Formula	Symmetry	System	measured	Functional	Remark	Result
MnAt2	C2/m	neutral Li interstitial, 36-atom cell	-	rVV10	-	computed widest gap near the Fermi level 0.968 eV; computed gap between filled and empty levels 0.000 eV
Cd2SnO4	Pbam	Li substituting for Cd, 1 in 8	-	PBEsol	-	computed widest gap near the Fermi level 0.691 eV; computed gap between filled and empty levels 0.000 eV
BaBiHgNa	F-43m	neutral Ba vacancy (V_Ba), periodic cell with 32 atoms	-	r2SCAN	-	computed widest gap near the Fermi level 0.270 eV; computed gap between filled and empty levels 0.000 eV
Ba2O6SnZr	Fm-3m	P atom occupying an O lattice site (P_O), substitution level 1/24	undoped BaZr0.5Sn0.5O3 (alloy, Pm-3m): band gap 4.2 eV (UV-vis diffuse reflectance at room temperature)	HSE06	-	computed widest gap near the Fermi level 2.641 eV; net spin moment of the cell 1 μB; largest spin moment on one atom 0.336 μB
PbTiO3	P21/m	neutral O vacancy (1-fold site), 30-atom cell	-	PBEsol	doubtful: it relaxed to a cell whose proportions differ from the given one's by over 8%	computed widest gap near the Fermi level 1.709 eV; computed gap between filled and empty levels 0.779 eV
Cd2S3Se3Zn4	Pm	-	-	r2SCAN+D4	-	computed widest gap near the Fermi level 1.654 eV; computed gap between filled and empty levels 1.654 eV
3C-GaP	-	-	band gap 2.26 eV (approximate)	HSE06	-	computed widest gap near the Fermi level 2.355 eV; computed gap between filled and empty levels 2.355 eV
Ga2In3N5	Imm2	-	-	HSE06	-	computed widest gap near the Fermi level 1.192 eV; computed gap between filled and empty levels 1.192 eV
NiCdF6	R-3	-	-	r2SCANh	-	computed widest gap near the Fermi level 3.211 eV; computed gap between filled and empty levels 3.211 eV
La4MnOS6	P63mc	-	-	HSE06	not the ground state	computed widest gap near the Fermi level 3.069 eV; computed gap between filled and empty levels 3.069 eV; largest spin moment on one atom 4.509 μB
MgSSeZn	Cm	Li atom occupying a Zn lattice site (Li_Zn) (site 1 of 3), substitution level 1/9	-	HSE06	-	computed widest gap near the Fermi level 3.070 eV; computed gap between filled and empty levels 0.000 eV
Al3GaMg2O8	R3m	-	-	r2SCAN0	-	computed widest gap near the Fermi level 6.693 eV; computed gap between filled and empty levels 6.693 eV
HgS3Zn2	Pmm2	neutral Zn vacancy (V_Zn) (site 1 of 3), periodic cell with 48 atoms	-	HSE06	-	computed widest gap near the Fermi level 1.828 eV; computed gap between filled and empty levels 0.000 eV
CoGeLi2S4	Pc	Al atom occupying a Co lattice site (Al_Co), substitution level 1/4	-	PBE0-1/3	doubtful	computed widest gap near the Fermi level 2.716 eV
KNaO4Zn3	Cm	neutral Zn vacancy (V_Zn) (site 3 of 3), periodic cell with 27 atoms	-	TASK	-	computed widest gap near the Fermi level 3.198 eV; computed gap between filled and empty levels 0.000 eV
wurtzite SZn	P63mc	Hf atom occupying a Zn lattice site (Hf_Zn), substitution level 1/18	undoped SZn (2H, P63mc): band gap 3.91 eV (2 K, gap at Gamma)	DD-RSH-CAM	-	computed widest gap near the Fermi level 3.181 eV; largest spin moment on one atom 1.095 μB
AlNbO4	P2	-	-	SCAN+rVV10	-	computed widest gap near the Fermi level 3.722 eV; computed gap between filled and empty levels 3.722 eV
CNaNpO5	Pmn21	neutral O vacancy (V_O) (site 4 of 4), periodic cell with 32 atoms	-	r2SCANh	doubtful	computed widest gap near the Fermi level 3.080 eV
AlIn4N6Sc	P3m1	Ge atom occupying an In lattice site (Ge_In) (site 4 of 4), substitution level 1/16	-	HSE06	-	computed widest gap near the Fermi level 1.198 eV; computed gap between filled and empty levels 0.000 eV
bixbyite In2O3	-	Re atom occupying an In lattice site (Re_In) (site 1 of 2), substitution level 1/16	undoped In2O3 (cubic bixbyite, Ia-3): band gap 2.7 eV (single crystal, photoemission)	HSE06	doubtful: the moment doesn't fit the electron count, so bands are partly filled on this k-mesh	computed widest gap near the Fermi level 1.426 eV; computed gap between filled and empty levels 0.000 eV; net spin moment of the cell 2.25 μB; largest spin moment on one atom 2.569 μB
FeLaO6SnSr	Pc	Al atom occupying a Sn lattice site (Al_Sn), substitution level 1/4	-	HSE06	not the ground state	computed widest gap near the Fermi level 2.722 eV; computed gap between filled and empty levels 0.000 eV; net spin moment of the cell 19 μB; largest spin moment on one atom 4.097 μB
digallium pentatelluride	I4/m, #87	substitutional Au on the Te site (4-fold site), substitution level 1/20	Ga2Te5 (I4/m): smallest direct gap 1.36 eV (film, optical absorption corrected for scattering)	HSE06	-	computed widest gap near the Fermi level 0.774 eV; computed gap between filled and empty levels 0.000 eV
GeInS4Y	P21	Br atom occupying a S lattice site (Br_S) (site 1 of 4), substitution level 1/16	-	LAK	-	computed widest gap near the Fermi level 0.902 eV; computed gap between filled and empty levels 0.902 eV
wurtzite OZn	P63mc	Te atom occupying a Zn lattice site (Te_Zn), with 5.56% tellurium	undoped OZn (hexagonal, P63mc): band gap 3.3 eV	HSE06	doubtful	computed widest gap near the Fermi level 1.262 eV